First-principles data

Crystal, Space group, Case, Method, Remark, Calculated band gap [eV], measured
Nb6 Ti1 Zr2, "Fmmm, #69", -, PBEsol, doubtful: it relaxed to a cell whose proportions differ from the given one's by over 8%, 0.0, -
In1 N4 Sc2 Y1, "R3m, #160", -, PBEsol, -, 0.7, -
As2 Sr1 Zn2, "P-3m1, #164", lattice fixed to that of SrZn2P2, HSE06@PBE, -, 1.3, -
Ge1 Pb1 Si8, "R3m, #160", -, r²SCAN, -, 0.0, -
Al2 Cu1 Ni1 Pt2, "R3m, #160", under +4.5% shear between [1-100] and [11-20], r²SCAN, -, 0.0, -
cubic antiperovskite Sr3GeO, Pm-3m, -, HSE06, -, 0.3, -
chalcopyrite ZnGeAs2, I-42d, -, rev-vdW-DF2, doubtful: the gap is so narrow that the bands may be crossed or inverted, 0.1, band gap 1.15 eV
C54 TiSi2, -, uniaxially strained by +1.2% along [100], HSE06, -, 0.0, "unstrained TiSi2 (face-centred orthorhombic, Fddd): band gap 0 eV (a metal, no gap)"
wolframite-type NiWO4, -, (100) in-plane biaxial strain of +1.5%, r2SCAN+rVV10, not the ground state, 1.9, "unstrained NiWO4 (wolframite, P2/c): band gap 2.97 eV"
Ag4 Ge1 O6 Si1, "Cm, #8", -, HSE06, -, 1.2, -
PtAs2, Pa-3, -, HLE17, -, 0.0, band gap 0.5 eV
RbNaTe, P4/nmm, -, PBEsol+D3, -, 2.0, -
ScIn2N3, Imm2, -, mTASK, -, 2.0, -
As1 Cd2 Ge2 P2 Sb1, "C2, #5", lattice fixed to that of Cd2Sn2AsP2Sb, SG4, -, 0.0, -
Pt2 Sr1 Zn3, "P6/mmm, #191", under +2.25% shear between [11-20] and [1-100], PBEsol, -, 0.0, -
Cu1 Ir1 Nb2, "P4/mmm, #123", -, HSE06, -, 0.0, -
HfTiRuPtSb2, Cc, +0.8% uniaxial strain along [010], DSH+SOC, -, 1.3, -
As1 Ga3 In1 N1 P2, "Pmm2, #25", (001) in-plane biaxial strain of +1.5%, LDA, -, 0.0, -
I2 K2 Na1 O1 Rb1, "I4mm, #107", -, PBEsol0, -, 3.1, -
LiCu2BiS4, I-42m, "+1.5% biaxial strain in the (001) plane, other dimensions held", r2SCAN+SOC, -, 0.0, -
Sn2Ge4Si3C3, Cm, -, HSE06, -, 0.0, -
Al1 Ga1 N3 Sc1, "P3m1, #156", (0001) in-plane biaxial strain of +1.5%, HSE06, -, 2.5, -
Ge1 K2 Mg1 Se4, "I-42m, #121", (110) in-plane biaxial strain of +1.2%, LMBJ, -, 2.8, -
Cl1 Li1 O2, "Cmcm, #63", pressurized to 3 GPa, HSE06+D3, -, 4.4, -
Pd1 Rh2 Ti1, "P4/mmm, #123", -, LAK, -, 0.0, -
stannite Cu2ZnSiTe4, "I-42m, #121", "+2.4% equibiaxial strain in (100), other strain components zero", HSE06, -, 1.0, "unstrained Cu2ZnSiTe4 (stannite, I-42m): band gap 1.47 eV (300 K, direct)"
Ge1 Ni1, "P6/mmm, #191", -, AM05, -, 0.0, -
Ca3CdF8, Pm-3m, -, r²SCAN, -, 5.9, -
O1 Sn1, "P2_13, #198", -, HSE06, -, 2.9, O1 Sn1 (P4/nmm): band gap 0.7 eV
Al2 Ba2 Cd3 Si2 Zn1, "C2, #5", -, HSE06, -, 0.0, -
Ag1 Mo2 Rh1, "Pmmm, #47", lattice fixed to that of Mo2RhNi, HSE06, -, 0.0, -
HfVTi2S8, P3m1, -, HSE06, -, 0.2, -